Computed values

compound	symmetry	case	method	remark	maximum zone-center phonon frequency (no LO-TO splitting) [1/cm]	measured
YGaAl₂N₄	#156	-	DFT-PBE	without LO-TO splitting	784	-
ordered Zr₀.₅Ti₀.₅O₂	#119	-1.6% biaxial strain in the (001) plane	DFT-PBE	without LO-TO splitting	668	unstrained Zr0.5Ti0.5O2 (alloy, Pbcn): highest zone-centre phonon 799 cm⁻¹ (Raman spectroscopy)
NaGaSe₂	#140	on the lattice of NaGaTe2	DFT-r2SCAN	without LO-TO splitting	254	-
ordered Si₀.₅Ge₀.₅	#44	-	DFT-PBE	without LO-TO splitting	462	Si0.5Ge0.5 (diamond-type random alloy, Fd-3m): highest zone-centre phonon 490 cm⁻¹ (film, 300 K, Raman scattering)
ordered Al₀.₅Ga₀.₅As	#115	on the lattice of AlGaP2	DFT-PBE	without LO-TO splitting	408	-
chalcopyrite MgSiAs₂	-	-	DFT-PBE	without LO-TO splitting	377	-
Cu₃In₂ScO₆	#12	-	MACE-MPA-0 (machine-learned potential)	without LO-TO splitting	651	-
Mg₂ZnO₃	#71	-2% biaxial strain in the (010) plane	DFT-PBE	without LO-TO splitting	509	-
ordered Mg₀.₅Cd₀.₅Te	#115	+1.2% uniaxial strain along [001]	SevenNet-l3i5 (machine-learned potential)	without LO-TO splitting	228	-
wurtzite InAs	P63mc	+0.75% shear strain between [1-100] and [11-20]	DFT-PBEsol	without LO-TO splitting	218	InAs (P63mc): highest zone-centre phonon 217.2 cm⁻¹ (nanostructure, 78 K, Raman scattering)
WV2	Fd-3m	-	PET-OMAD-S (machine-learned potential)	without LO-TO splitting	457	-
Cd2TiGeO6	R3	-	DFT-PBE	without LO-TO splitting	644	-
MgC₁₂	-	two-dimensional structure	DFT-PBEsol	doubtful: differences from other cells or methods may come from unequal k-meshes, smearings or other settings; without LO-TO splitting	1567	-
vacancy-ordered double perovskite Cs₂TeCl₆	-	-1.5% uniaxial strain along [110]	DFT-PBEsol	without LO-TO splitting	279	unstrained Cs2TeCl6 (Fm-3m): highest zone-centre phonon 289 cm⁻¹ (single crystal, Raman)
Al₄PAs₂Sb	#6	-2.25% biaxial strain in the (010) plane	DFT-PBEsol	without LO-TO splitting	432	-
GaB₄P₅	#8	-	DFT-PBEsol	without LO-TO splitting	764	-
Nb2SSe3	P3m1	-	GFN1-xTB (tight binding)	without LO-TO splitting	317	-
WC-type NbN	#187	-2.4% biaxial strain in the (0001) plane, other dimensions held	MACE-MPA-0 (machine-learned potential)	without LO-TO splitting	614	-
ZnIn2Se4	I-4	+2% biaxial strain in the (001) plane	PET-OMAD-S (machine-learned potential)	without LO-TO splitting	207	-
IrCo₃GeSi₃	#146	at 7.5 GPa	DFT-PBEsol	without LO-TO splitting	431	-
rock-salt ZnO	Fm-3m	-	SCAN	without LO-TO splitting	237	ZnO (P63mc): highest zone-centre phonon 551.7 cm⁻¹ (single crystal, 10 K, inelastic neutron scattering)
ordered Ge₀.₅Si₀.₅O₂	#113	on the lattice of SnSiO4	DFT-PBE	without LO-TO splitting	699	-
Ta₂MoTiSi₄	#25	-	PET-OMAD-S (machine-learned potential)	without LO-TO splitting	427	-
ScAl₅N₆	#12	+1% uniaxial strain along [010]	DFT-PBEsol	without LO-TO splitting	745	-
AgGa₂	#123	-	DFT-PBE	without LO-TO splitting	213	-
Ni₂AgSn	#225	-	MACE-MPA-0 (machine-learned potential)	without LO-TO splitting	166	-
La₅ScO₉	#156	-	SevenNet-l3i5 (machine-learned potential)	without LO-TO splitting	615	-
ilmenite-type LiNbO₃	-	at 12 GPa	DFT-PBEsol	without LO-TO splitting	800	LiNbO3 (R-3) at ambient pressure: highest zone-centre phonon 738 cm⁻¹ (powder, Raman scattering)
smithsonite (ZnCO₃)	#167	-	DFT (LDA)	without LO-TO splitting	1433	highest zone-centre phonon 1408 cm⁻¹ (powder, Raman)
Co2AgAl	Fm-3m	-	PET-OMat-S (machine-learned potential)	without LO-TO splitting	275	-
rock-salt RbI	#225	-	DFT-PBEsol	without LO-TO splitting	74	RbI (Fm-3m): highest zone-centre phonon 76 cm⁻¹ (film, far-infrared transmission)
hexagonal Y₂O₃	#164	at 2.5 GPa	DFT-PBE	without LO-TO splitting	495	Y2O3 (Ia-3) at ambient pressure: highest zone-centre phonon 592 cm⁻¹ (powder, Raman)